compound, symmetry, system, observed, method, remark, result
W3MoS3Se5, "P3m1, trigonal", "ε = -3% along [11-20], all other strain components zero", -, DFT (PBE), -, theoretical VBM–CBM gap 0.34 eV
rock-salt MgSe, "Fm-3m, cubic", -, "MgSe (zincblende, F-43m): band gap = 4.0 eV", GW (G0W0 from PBE), -, theoretical minimum direct energy gap 3.888 eV
LuSi2TaO8, "I-4, tetragonal", +1.2% (001) biaxial strain, -, HSE06@PBE, -, theoretical VBM–CBM gap 5.28 eV
Cu2HgSiTe4, Aem2, -, -, r2SCAN meta-GGA, -, mh* (harmonic average over directions) 0.147 m₀; relative energy vs. I-42m ordering 23.76 meV/atom
IrPtAl2, P4/mmm, -, -, DFT (PBE), -, lowest optical-branch frequency at the BZ center (negative for an imaginary mode) 54.67 cm-1
InAlP2, R-3m, -, -, DFT (PBEsol), -, density of states within about 0.2 eV of the Fermi energy 0.471 states/eV per atom; Fermi velocity averaged over the Fermi surface 5.808 10⁵ m/s
MgZnO2, "R-3m, rhombohedral", -, -, DFT (PBEsol), -, lowest optical-branch frequency at the BZ center (negative for an imaginary mode) 164.4 cm-1; mean electronic dielectric constant ε∞ 4.030; long-wavelength index of refraction (isotropic average) 2.008; optical birefringence (extraordinary minus ordinary) -0.018
Heusler Ni2MnSn, Fm-3m, -2.25% biaxial strain in the (111) plane, unstrained Ni2MnSn (Fm-3m): volume = 13.91 Å³/atom (diffraction), MACE-MPA-0 (machine-learned potential), -, V/N 13.6 A^3/atom
MnPtNi6, "Fm-3m, cubic", -0.75% axial strain in the [001] direction, -, DFT (PBEsol), -, "density of states within about 0.2 eV of the Fermi energy 1.228 states/eV per atom; largest local magnetic moment (spin contribution) 3.421 Bohr magnetons; strain energy per atom 0.341 meV/atom; σ (uniaxial, tension positive) -1.259 GPa"
NiCuMg, "P3m1, trigonal", -, -, WC, -, formation energy 0.16 eV/atom
GaAl4P4As, "R3m, rhombohedral", pressurized to 8 GPa, -, GFN1-xTB (tight binding), -, V/N 19.7 A^3/atom
Mn6IrNiN2, "P4/mmm, tetragonal", pressurized to 2.5 GPa, -, r2SCAN meta-GGA, -, density of states within about 0.2 eV of the Fermi energy 1.167 states/eV per atom
ZnLiAl, "P4mm, tetragonal", fixed ZnGaAl cell, -, PET-MAD-S 1.6 (machine-learned potential), doubtful: it relaxed to a cell whose proportions differ from the given one's by over 8%; without LO-TO splitting, maximum zone-center phonon frequency (no LO-TO splitting) 380 cm-1
paraelectric LiTaO3, -, -, -, r2SCAN meta-GGA, doubtful, me* 0.65 m₀
ZnTe, "P63mc, hexagonal", -, ZnTe (F-43m): highest zone-centre phonon = 176.8 cm⁻¹ (inelastic neutron scattering at room temperature), SevenNet-l3i5 (machine-learned potential), without LO-TO splitting, maximum zone-center phonon frequency (no LO-TO splitting) 177 cm-1
Sr2RuSnO6, "C2/m, monoclinic", -, -, DFT-LDA, -, net magnetization 0.20 μB/atom